DFT results

- Ti3Cd2B4 in No. 164: r2SCAN+rVV10 shear elastic modulus 87 GPa, elastic modulus (E) 220 GPa
- Bi2Si2O7 in No. 12: B3LYP formation energy per atom -2.19 eV/atom
- La47MgNi15N in No. 8: DFT-r2SCAN formation energy per atom -0.19 eV/atom
- RaNi2B2 in Cmcm: DFT-r2SCAN formation energy per atom -0.29 eV/atom
- MgB2C2 in No. 162: DFT-PBEsol formation energy per atom -0.08 eV/atom
- Ce8BiTh3O24 in No. 164: DFT-r2SCAN shear elastic modulus 75 GPa, elastic modulus (E) 199 GPa
- Rb2WSe4 in No. 62: DFT-HSE06 mean atomic volume 35.6 Å3/atom
- Fe2GaV3O12 in No. 63, H interstitial: r2SCAN+U binding energy (BE) of one additional H atom 0.47 eV, volume change on inserting one H atom 4.9 Å³, change in total magnetic moment of the cell on adding one H atom 1 Bohr magnetons
- Be2Si2C3 in No. 137, H interstitial: r2SCAN, against HSE06's band edges formation energy of H_i⁺ at the VBM 0.75 eV
- Bi2Sc3SbO12 in Cmmm: r2SCAN+rVV10 theoretical E_gap 0.91 eV
- (110)-oriented AgO surface in No. 14: DFT-r2SCAN γ_surf 0.98 J m⁻²
- (01-15)-oriented rhombohedral Hg surface: r2SCAN+rVV10 E_vac − E_F 4.29 eV; vs observed: Hg (solid, R-3m): work function = 4.49 eV (83 to 234 K, photoelectric threshold)
- Sn2P2Se6 in No. 148: HSE06+D3 mean atomic volume 25.8 Å3/atom; vs observed: Sn2P2Se6 (P21/c): volume = 25.25 Å³/atom (diffraction)
- SrLa2Se4 in I-42d, (321) surface: DFT-r2SCAN γ_surf 0.64 J m⁻²
- Ti2CdSb3 in P-4m2: DFT-r2SCAN theoretical E_gap 0.00 eV
- Ti2CuAu in No. 129: DFT-r2SCAN mean atomic volume 15.5 Å3/atom